DFT results

* NiAl (nickel monoaluminide) (space group C2/m), (100) surface, 5.3 Å thick: vdW-DF-C09 work function 4.31 eV [lab value: NiAl (CsCl structure (B2), Pm-3m): work function 4.81 eV ((110) face, photoemission low-energy cutoff)]
* ordered Cs0.5Na0.5Au(110) surface (space group P4/mmm), 11.1 Å thick: PBEsol work function 2.99 eV